Calculations on AlB3N4 (P-43m) with PBE+D3(BJ) yield a calculated smallest direct gap of 3.604 eV.

With PBEsol, we obtain for Ga2NP (P-4m2) a bulk modulus of 118 GPa.

Experiment gives unstrained GeO2 (rutile, P42/mnm) a band gap of 4.68 eV (10 K, optical absorption). With GW (G0W0@PBEsol), we obtain for rutile GeO2 (P42/mnm) (+1.5% biaxial strain in the (001) plane, other dimensions held) a calculated smallest direct gap of 3.250 eV.

With PBE+D3(BJ), we obtain for brucite (MgH2O2) (+1% uniaxial strain along [11-20]) (remark: doubtful) a shortest distance from O to its first shell of neighbours of 0.965 Å and a longest distance from O to its first shell of neighbours of 0.965 Å.